Calculated properties

Compound	Symmetry	experiment	Functional	Remark	Result
TlBiMo2O8	No. 23	-	r2SCAN	-	theoretical minimum vertical gap between the valence and conduction bands 2.71 eV
Rb2UO2Cl4	No. 12	-	HSE06	-	theoretical minimum vertical gap between the valence and conduction bands 4.12 eV
RbSbSeS	No. 9	-	HSE06	-	theoretical minimum vertical gap between the valence and conduction bands 2.25 eV
NaSc(SO4)2	No. 12	-	HSE06	-	theoretical minimum vertical gap between the valence and conduction bands 6.18 eV
chalcopyrite MgSiP2	-	band gap = 2.34 eV (chalcopyrite, UV-vis-NIR transmittance)	r2SCAN+rVV10	-	theoretical minimum vertical gap between the valence and conduction bands 1.55 eV
ZrTi2O6	Pbcn	-	r2SCAN	-	theoretical minimum vertical gap between the valence and conduction bands 3.61 eV
CaTiN2	No. 59	-	HSE06	-	theoretical minimum vertical gap between the valence and conduction bands 1.92 eV; ρ 3.61 g/cm³
HgBeCl4	No. 84	-	HSE06	-	theoretical minimum vertical gap between the valence and conduction bands 5.05 eV
MgAl2C2	No. 194	-	HSE06	-	theoretical minimum vertical gap between the valence and conduction bands 1.79 eV
Cu3VO4	I-42m	optical gap = 1.17 eV (roughly, at an unstated temperature, by diffuse reflectance, on a powder)	r2SCAN+rVV10	-	theoretical minimum vertical gap between the valence and conduction bands 0.52 eV
chalcopyrite CuGaTe2	No. 122	band gap = 1.2 eV	r2SCAN	-	theoretical minimum vertical gap between the valence and conduction bands 0.72 eV
NdAgPo2	No. 19	-	HSE06	4f levels left out	theoretical minimum vertical gap between the valence and conduction bands 1.11 eV
Cu2ZnSiTe4	I-4	Cu2ZnSiTe4 (tetragonal, I-42m): band gap = 1.47 eV	HSE06	-	theoretical minimum vertical gap between the valence and conduction bands 1.45 eV
cubic K2TeCl6	Fm-3m	-	HSE06	-	theoretical minimum vertical gap between the valence and conduction bands 3.42 eV
HgCrO4	No. 141	-	HSE06	-	theoretical minimum vertical gap between the valence and conduction bands 3.20 eV
delafossite CuCoO2	-	-	r2SCAN+U	-	theoretical minimum vertical gap between the valence and conduction bands 2.01 eV
LiCl	No. 62	LiCl (Fm-3m): band gap = 9.5 eV (approximate, exciton absorption not clearly separated, optical absorption)	r2SCAN	-	theoretical minimum vertical gap between the valence and conduction bands 6.51 eV
wolframite-type ZnMoO4	-	band gap = 3.22 eV (wolframite)	HSE06	-	theoretical minimum vertical gap between the valence and conduction bands 3.57 eV
zircon-type NbBO4	-	-	HSE06	-	theoretical minimum vertical gap between the valence and conduction bands 4.27 eV
NaLiF2	No. 115	-	HSE06	-	theoretical minimum vertical gap between the valence and conduction bands 8.39 eV
ScCN2H(CN2)	No. 8	-	HSE06	-	theoretical minimum vertical gap between the valence and conduction bands 4.29 eV
NaTl2NbTe4	No. 121	-	HSE06	-	theoretical minimum vertical gap between the valence and conduction bands 1.62 eV
CaNbOF5	I4mm	-	HSE06	-	theoretical minimum vertical gap between the valence and conduction bands 6.28 eV
Tl2SnO3	No. 62	-	HSE06	-	theoretical minimum vertical gap between the valence and conduction bands 1.90 eV; theoretical Eg (with SOC) 1.69 eV